Measurements on TmPt3 (Pm-3m) find a volume of 16.48 Å³/atom (diffraction). With DFT-r2SCAN, we obtain for L12 TmPt₃ an atomic volume of 16.7 Å³ per atom.

With DFT-PBE, we obtain for Li₃CaH₅ (No. 63) an atomic volume of 9.8 Å³ per atom.

Calculations on ErZrRu₂ (No. 123) with DFT-PBEsol yield an atomic volume of 17.6 Å³ per atom.

In the lab, SrAgAs (P63/mmc) shows a volume of 24.55 Å³/atom (diffraction). Calculations on SrAgAs (No. 129) with r2SCAN+rVV10 yield an atomic volume of 24.1 Å³ per atom.

Calculations on CsPdTe (C2/m) with r2SCAN+rVV10 yield an atomic volume of 35.0 Å³ per atom.

Calculations on TbNiGa₂ (No. 63) with DFT-r2SCAN yield an atomic volume of 17.2 Å³ per atom.

As measured, PbI2 (R-3m) has a volume of 41.84 Å³/atom (diffraction). Calculations on 6R-PbI2 (R-3m) with rev-vdW-DF2 yield an atomic volume of 42.8 Å³ per atom.

Calculations on Hf₃Mo (No. 225) with r2SCAN+rVV10 yield an atomic volume of 19.7 Å³ per atom.

With DFT-r2SCAN, we obtain for Zr₂P₃Te (No. 99) an atomic volume of 19.4 Å³ per atom.

With DFT-r2SCAN, we obtain for ScIr₂B₂ (No. 70) an atomic volume of 13.8 Å³ per atom.

With DFT-r2SCAN, we obtain for TcCoAl₄ (No. 123) an atomic volume of 13.6 Å³ per atom.

In the lab, PtTe2 (P-3m1) shows a volume of 24.43 Å³/atom (diffraction). Calculations on platinum ditelluride (PtTe₂) (No. 61) with r2SCAN+D4 yield an atomic volume of 28.4 Å³ per atom.

When BiCdO2Cl (P21/m) is measured, the volume is 18.65 Å³/atom (293 K, diffraction). Calculations on BiCdO₂Cl (No. 11) with r2SCAN+rVV10 yield an atomic volume of 19.0 Å³ per atom.

When LaBO3 (Pnma) is measured, the volume is 12.39 Å³/atom (296 K, diffraction). Calculations on lanthanum orthoborate (LaBO₃) (No. 62) with DFT-r2SCAN yield an atomic volume of 12.4 Å³ per atom.

With r2SCAN+rVV10, we obtain for InPb₃ (No. 221) an atomic volume of 29.4 Å³ per atom.

With r2SCAN+rVV10, we obtain for BaBe₂O₃ (No. 70) an atomic volume of 13.1 Å³ per atom.

Calculations on Mg2PoTe (R-3m) with r2SCAN+rVV10 yield an atomic volume of 27.2 Å³ per atom.

With DFT-r2SCAN, we obtain for Rh₃P₂ (No. 115) an atomic volume of 13.9 Å³ per atom.

In the lab, LiBiO2 (Ibam) shows a volume of 14.51 Å³/atom (diffraction). Calculations on LiBiO₂ (No. 72) with r2SCAN+D4 yield an atomic volume of 14.1 Å³ per atom.

With DFT-r2SCAN, we obtain for ThGe(PO4)2 (P-1) (no spin) an atomic volume of 13.1 Å³ per atom.

With DFT-r2SCAN, we obtain for HfSn2 (P6222) an atomic volume of 22.3 Å³ per atom.

Calculations on GdNiZn (No. 189) with DFT-r2SCAN yield an atomic volume of 17.9 Å³ per atom.

With r2SCAN+rVV10, we obtain for Cs3Ni2Ru4As6 (Immm) an atomic volume of 23.0 Å³ per atom.

Calculations on Nd3Ag4Si4 (Immm) with DFT-r2SCAN yield an atomic volume of 20.4 Å³ per atom.

Calculations on Ir₃Zn (No. 59) with DFT-r2SCAN yield an atomic volume of 14.1 Å³ per atom.

Calculations on HgCd2F6 (I4/mmm) with r2SCAN+rVV10 yield an atomic volume of 13.2 Å³ per atom.

In experiments on TaOI2 (C2/m), the volume is 26.61 Å³/atom (293 K, diffraction). Calculations on TaOI₂ (No. 12) with HSE06+D3 yield an atomic volume of 25.6 Å³ per atom.

As measured, IrSi (Pnma) has a volume of 13.99 Å³/atom (diffraction). With DFT-r2SCAN, we obtain for MnP-type iridium monosilicide (No. 62) an atomic volume of 14.1 Å³ per atom.

Calculations on Zn₂GaSe₃Br (No. 1) with r2SCAN+rVV10 yield an atomic volume of 24.3 Å³ per atom.

Calculations on CaTm₂S₄ (No. 74) with DFT-r2SCAN yield an atomic volume of 24.4 Å³ per atom.

In experiments on PdPtF6 (R-3), the volume is 13.11 Å³/atom (diffraction). Calculations on PdPtF₆ (No. 148) with DFT-r2SCAN yield an atomic volume of 13.1 Å³ per atom.

Calculations on Cs2HgF4 (I4/mmm) with r2SCAN+rVV10 yield an atomic volume of 21.8 Å³ per atom.